Computed values

Q: What does r²SCAN give for Ti2NbO6 [P42/mnm]?
A: The cell volume per atom is 11 Å^3/atom.

Task: estimate the r2SCAN+rVV10 result for Pd2AsSe [P21/c].
Answer: cell volume per atom 18 Å^3/atom

Q: What does r²SCAN give for A-site-ordered perovskite BaLaCo2O6 [P4/mmm]?
A: The cell volume per atom is 12 Å^3/atom.

Q: What does r²SCAN give for cubic BIr6Sc2 [Fm-3m, No. 225]?
A: The cell volume per atom is 14 Å^3/atom.

Task: estimate the r²SCAN result for hexagonal CdMg15 [P-6m2, No. 187].
Answer: cell volume per atom 22 Å^3/atom

Q: What does r²SCAN give for BaV3O8 [P21/m]?
A: The cell volume per atom is 13 Å^3/atom.

Task: estimate the r2SCAN+rVV10 result for tetragonal As4Cd2GeSn [I-4, No. 82].
Answer: cell volume per atom 26 Å^3/atom

Task: estimate the r2SCAN+rVV10 result for SrBiBS4 [C2/m].
Answer: cell volume per atom 23 Å^3/atom

Q: What does r²SCAN give for MgFe2 [Fd-3m]?
A: The cell volume per atom is 15 Å^3/atom.

Q: What does r²SCAN give for orthorhombic In3PS3 [Pmn21, No. 31]?
A: The cell volume per atom is 27 Å^3/atom.

Q: What does HSE06+D3 give for orthorhombic Na2PtS2 [Cmc21, No. 36]?
A: The cell volume per atom is 19 Å^3/atom.

Q: What does r²SCAN give for Hf6IrSb2 [P-62m]?
A: The cell volume per atom is 21 Å^3/atom.

Q: What does r²SCAN give for orthorhombic lutetium molybdate [Pbcn, No. 60]?
A: The cell volume per atom is 20 Å^3/atom.

Task: estimate the HSE06+D3 result for rhombohedral HgSTeZn [R3m, No. 160].
Answer: cell volume per atom 26 Å^3/atom

Task: estimate the r2SCANh result for K2Ta4O11 [R-3c].
Answer: cell volume per atom 12 Å^3/atom

Q: What does r2SCAN+rVV10 give for ThGeTe [I4/mmm]?
A: The cell volume per atom is 27 Å^3/atom.

Task: estimate the r²SCAN result for monoclinic CaNaO6TaTi [P21, No. 4].
Answer: cell volume per atom 11 Å^3/atom

Task: estimate the r²SCAN result for monoclinic Gd2O15W4 [P21/c, No. 14].
Answer: cell volume per atom 16 Å^3/atom

Q: What does HSE give for hexagonal GaO3Y [P63cm, No. 185]?
A: The cell volume per atom is 12 Å^3/atom.

Q: What does r²SCAN give for monoclinic O6Sr5Y [C2/m, No. 12]?
A: The cell volume per atom is 16 Å^3/atom.

Q: What does r2SCAN+rVV10 give for orthorhombic yttrium diselenide [Immm, No. 71]?
A: The cell volume per atom is 25 Å^3/atom.

Task: estimate the r2SCANh result for triclinic BaGa2S6Si [P1, No. 1].
Answer: cell volume per atom 23 Å^3/atom

Task: estimate the r²SCAN result for tetragonal AlGaSb2 [I-42d, No. 122].
Answer: cell volume per atom 29 Å^3/atom

Task: estimate the r²SCAN result for trigonal MgS3Sc2 [P-3m1, No. 164].
Answer: cell volume per atom 18 Å^3/atom

Q: What does r²SCAN give for YMg2In3 [Cmmm]?
A: The cell volume per atom is 24 Å^3/atom.

Q: What does r²SCAN give for orthorhombic Ga2GePr2 [Immm, No. 71]?
A: The cell volume per atom is 24 Å^3/atom.

Task: estimate the r²SCAN result for tetragonal BaCuFTe [P4/nmm, No. 129].
Answer: cell volume per atom 23 Å^3/atom

Task: estimate the r²SCAN result for insoluble anhydrite (calcium sulfate).
Answer: cell volume per atom 13 Å^3/atom
Experiment gives it a volume of 12.76 Å³/atom (diffraction).

Q: What does r²SCAN give for alpha-As3V4?
A: The cell volume per atom is 15 Å^3/atom.
In experiments on As3V4 (C2/m), the volume is 15.09 Å³/atom (diffraction).

Task: estimate the optB86b-vdW result for hexagonal CuSr [P63/mmc, No. 194].
Answer: cell volume per atom 30 Å^3/atom

Q: What does r²SCAN give for Sc3Sb2Se [P-3m1]?
A: The cell volume per atom is 24 Å^3/atom.

Task: estimate the r²SCAN result for Ba3RuO7 [P4/mbm].
Answer: cell volume per atom 16 Å^3/atom